Within TM, spinel hafnium(IV) nitride is found to have a mean atomic volume of 13.1 Å³/atom. As measured, Hf3N4 (I-43d) has a volume of 10.75 Å³/atom (diffraction).
Within PBEsol, Au$_4$Zn$_2$Al [I4/mmm] is found to have a mean atomic volume of 16.7 Å³/atom.
ScAgSSe [Cm] (-3% biaxial strain in the (010) plane) was studied in r2SCAN (remark: without LO-TO splitting), where its maximum zone-center phonon frequency (no LO-TO splitting) equals 317 1/cm.
Li2Al2SeTe3 [P3m1] was studied in rVV10, where its heat of formation equals -0.16 eV per atom.